{"compound": "Al1 Ga1 P2", "space_group": "P-4m2", "system": "P = 3 GPa", "method": "r²SCAN", "remark": "without LO-TO splitting", "highest optical phonon frequency at Γ [cm⁻¹]": 457}
{"compound": "löllingite (iron diarsenide)", "method": "PET-OMAD-S+D3(BJ) (machine-learned potential)", "mean atomic volume [Å³ per atom]": 14, "expt.": "volume = 15.19 Å³/atom (diffraction)"}